Calculated properties

Formula, Space group, Case, Functional, Remark, Result, expt.
CuGaSe2, P3m1, -, DFT (PBE), -, energy of formation -0.4 eV per atom, CuGaSe2 (I-42d): formation enthalpy -316.6 kJ/mol
ZnTlGaO4, "R3m, no. 160", uniaxial [11-20] strain of +2%, vdW-DF-cx, doubtful: the gap is so narrow that the bands may be inverted, mean electron mass 0.11 electron masses, -
Na3CuO3, "P4_2/mnm, no. 136", -, DFT-LDA, doubtful, hole mass (harmonic mean over directions) 7.598 m_e, -
ZrWN2, "R-3m, no. 166", -, PET-OMat-S (machine-learned potential), -, volume 11 Å³ per atom, -
CdHgBeTe3, P3m1, -1.5% uniaxial strain along [1-100], MACE-MPA-0 (machine-learned potential), -, volume 32 Å³ per atom, -
TaMoN2, "P-6m2, no. 187", -, DFT (PBEsol), -, density of states within about 0.2 eV of the Fermi level 0.438 states/eV per atom; mean Fermi velocity 4.916 10⁵ m/s, -
ordered WS0.5Se1.5, "Pmn2_1, no. 31", -, PBE+D3(BJ), -, calculated smallest direct gap 1.140 eV, -
NaI, Fm-3m, -, r²SCAN+D3(BJ), without LO-TO splitting, top optical phonon 127 cm⁻¹, "NaI (Fm-3m): highest zone-centre phonon 115 cm⁻¹ (film, far-infrared transmission)"
Pb3Ti2SnO9, "Pm, no. 6", uniaxial [010] strain of -0.8%, DFT (PBE), -, "energy relative to the unstrained cell 0.314 meV/atom; uniaxial stress, positive in tension -0.869 GPa", -
Ag2In2Sn, Cm, +1% biaxial strain in the (100) plane, DFT (PBEsol), -, "density of states within about 0.2 eV of the Fermi level 0.381 states/eV per atom; energy relative to the unstrained cell 0.188 meV/atom; mean in-plane stress, positive in tension 0.043 GPa", -
ZnPt3, "P4/mmm, no. 123", lattice parameters set to FePt3 values, AM05, -, density of states within about 0.4 eV of the Fermi level 0.737 states/eV per atom, -
ordered Sb2Se0.5Te2.5, "C2/m, no. 12", uniaxial [100] strain of -0.5%, DFT-LDA, -, volume 30 Å³ per atom, -
MgBi, "P-6m2, no. 187", +1% equibiaxial strain in (0001), r2SCAN meta-GGA, doubtful: it relaxed to a cell whose proportions differ from the given one's by over 8%, volume 28 Å³ per atom, -
RuTiV2O8, "Imm2, no. 44", -, MACE-MPA-0 (machine-learned potential), -, bulk modulus 201 GPa, -
Pb2ZrSnO6, "P4mm, no. 99", -, r2SCAN meta-GGA, -, energy of formation -2.2 eV per atom, -
YSc4N5, "Immm, no. 71", +4.5% [100]/[010] shear strain, r2SCAN meta-GGA, -, mean distance to the nearest neighbour 2.256 Å; shortest distance from N to its first shell of neighbours 2.238 Å; longest distance from N to its first shell of neighbours 2.374 Å, -
Ag3AuCl4, "P-43m, no. 215", -, GFN1-xTB (tight binding), -, calculated band gap 1.9 eV, -
ThPd2Si2, I4/mmm, -, AM05, -, volume 17 Å³ per atom, -
GaAl5P3As3, "P3m1, no. 156", +1% equibiaxial strain in (0001), r2SCAN meta-GGA, -, lattice constant a 3.981 Å; lattice constant c 19.22 Å; density 3.288 g/cm³; mean distance to the nearest neighbour 2.404 Å; shortest distance from Al to its first shell of neighbours 2.369 Å; longest distance from Al to its first shell of neighbours 2.457 Å, -
W3Ge2Si4, Cm, +0.75% biaxial strain in the (001) plane, DFT (PBE), -, "density of states within about 0.2 eV of the Fermi level 0.160 states/eV per atom; energy relative to the unstrained cell 2.231 meV/atom; mean in-plane stress, positive in tension 3.373 GPa", -
TiMo4, "R-3m, no. 166", at 4 GPa, DFT (PBEsol), -, density of states within about 0.2 eV of the Fermi level 0.891 states/eV per atom, -
CdZnS2, P-4m2, -, DFT-LDA, -, bulk modulus 77 GPa, -
SnPtS4, P2/m, -1% biaxial strain in the (100) plane, PET-OMat-S+D3(BJ) (machine-learned potential), -, lowest optical phonon at the zone centre (negative if imaginary) 102.0 cm⁻¹, -
CsCl-type TiCo, -, -, PW91, -, net moment 0.4 μB per atom, -